Computed values

formula; space group; functional; remark; result; measured
dwornikite (NiSO4·H2O); -; HSE06+D3; D3 may have made this false; formation energy -1.42 eV/atom; -
Li2MoO3(TeO3); P21/c; PBE+D3; -; volume 12.1 Å³/atom; volume = 12.17 Å³/atom (293 K, diffraction)
CuLa3O2S3; Pnma; BEEF-vdW; -; "lattice constant a 14.174 Å; lattice constant b 3.966 Å; lattice constant c 12.648 Å"; a = 14.032, b = 3.934, c = 12.521 Å (diffraction, on the paper's own axes)
α-Sn; Fd-3m; r2SCAN, at 300 K with vibrations; -; volume 35.6 Å³/atom; volume = 34.19 Å³/atom (diffraction)
rock-salt TmAs; Fm-3m; vdW-DF2; -; formation energy -1.46 eV/atom; formation enthalpy = -72.8 kcal/mol (NaCl structure)
chalcopyrite-type ZnSiP2; -; BLYP; -; formation energy -0.35 eV/atom; formation enthalpy = -123.9 kJ/mol, or -0.321 eV/atom
orthorhombic SrPbO3; Pnma; HSEsol; -; volume 14.2 Å³/atom; volume = 14.54 Å³/atom (diffraction)
cubic BaF2; -; r²SCAN; -; cohesive energy 5.43 eV per atom; cohesive energy = 366.7 kcal/mol
normal spinel Al2MgO4; -; rVV10; -; bulk modulus 181 GPa; bulk modulus = 193 GPa (normal spinel, literature compression study)
layered perovskite RuSr2O4; -; BEEF-vdW; in its own antiferromagnetic order; net magnetic moment 0.00 μB/atom; -
cementite-type Pd3Si; -; LDA; -; volume 13.8 Å³/atom; -
zirconium tin sulfide (ZrSnS3); Pnma; HSEsol; -; calculated band gap 1.45 eV; band gap = 1.21 eV (powder, optical measurement)